According to r2SCAN+U, LiScMo3O8 (P3m1) has a density of 5.52 g/cm³ and an energy above competing phases of 83 meV/atom. In experiments on LiScMo3O8 (P3m1), the density is 5.51 g/cm³ (powder). According to vdW-DF3-opt2, orthorhombic SnInSeCl (Pmn2$_{1}$) has a formation energy of -0.7 eV/atom. According to r²SCAN, orthorhombic PtPdS$_{2}$ (Pmmm) has a density of 8.08 g/cm³, an energy above competing phases of 3 meV/atom and a cohesive energy of 4.43 eV/atom. At the r²SCAN level, hexagonal CrWP$_{2}$ (P$\bar{6}$m2) shows a theoretical band gap of 0.0 eV. At the r2SCAN+D4 level, monoclinic GaBiBr$_{4}$ (C2/m) shows a net magnetic moment of 0.0 μB/atom. According to r²SCAN, trigonal YbLa$_{2}$Si$_{2}$Te$_{2}$ (P$\bar{3}$m1) has a volume of 28 Å³/atom. According to r²SCAN, rhombohedral Ni$_{2}$LaGe (R$\bar{3}$m) has a phonon-limited resistivity at 300 K along the best direction in r2SCAN of 14.32 μΩ cm, a ratio of the highest to the lowest resistivity by direction in r2SCAN of 4.19, a phonon-limited resistivity at 77 K by Ziman's formula in r2SCAN of 3.63 μΩ cm, a rise of the phonon-limited resistivity with temperature at 300 K in r2SCAN of 0.351 % per K, a Drude lifetime of the electrons at 300 K in r2SCAN of 10.8 fs and a plasma energy in r2SCAN of 4.86 eV. According to HSE06, PbSb2O6-type SrSb$_{2}$O$_{6}$ (P$\bar{3}$1m) has a theoretical band gap of 4.8 eV. Experiment gives SrSb2O6 (P-31m) a band gap of 5.0 eV (powder, optical). At the r²SCAN level, SrSn3 (Pm-3m) shows a formation energy of -0.4 eV/atom. At the r2SCAN+rVV10 level, orthorhombic GaNaK$_{2}$P$_{2}$ (Ibam) shows a theoretical least direct gap of 1.92 eV. At the r2SCAN+rVV10 level, hexagonal CuNaS (P$\bar{6}$m2) shows a volume of 18 Å³/atom. According to Boltzmann equation in PET-MAD, on a structure that the potential relaxed and DFT didn't, Ca2CuPS (R-3m) (temperature: 300) has a mean lattice thermal conductivity at 300 K by the Boltzmann equation in a learned potential of 6.80 W/(m K), a mean lattice thermal conductivity with one isotope of each element at 300 K by the Boltzmann equation in a learned potential of 6.97 W/(m K), a mean width of the phonons, as a share of their frequency, at 300 K by the Boltzmann equation in a learned potential of 1.1 %, a share of the lattice thermal conductivity that is tunnelling between modes at 300 K by the Boltzmann equation in a learned potential of 3 %, a share of the heat-carrying phonons' scattering that is by four-phonon collisions at 300 K by the Boltzmann equation in a learned potential of 7 % and a free path beyond which half of the heat is carried at 300 K by the Boltzmann equation in a learned potential of 25.6 nm.